HSEsol run on trigonal CdPb2STe2(11-20) slab (space group P-3m1), d_slab = 10.8 Å finished: calculated bandgap = 1.4 eV
optB86b-vdW run on ZrInSeS (space group R3m) finished: calculated bandgap = 0.0 eV
TASK run on hexagonal ZrSe2 (zirconium(IV) selenide) (space group P6_3mc), 2D slab, 1L finished: calculated bandgap = 1.3 eV; vs measured: ZrSe2 (P-3m1): band gap = 1.1 eV (film, doped, 1 layer, 300 K, ARPES)
HISS run on VPd3 (space group P63/mmc), (0001) surface, 4.4 Å film finished: calculated bandgap = 0.0 eV
HSE run on tetragonal AlBaGeF(1 0 1) slab (space group P4/nmm), d_slab = 3.9 Å finished: calculated bandgap = 1.3 eV
r²SCAN run on Sn2Ca, thin (10-10)-oriented layer, thickness ≈ 12 Å, Pb substituted for the outermost Sn finished: calculated bandgap = 0.0 eV
optPBE-vdW run on monoclinic Zn2KCsSb2 (space group C2/m) finished: calculated bandgap = 0.4 eV
HSE run on tetragonal AgYLaMg(1 1 0) slab (space group P4mm), d_slab = 7.9 Å finished: calculated bandgap = 0.0 eV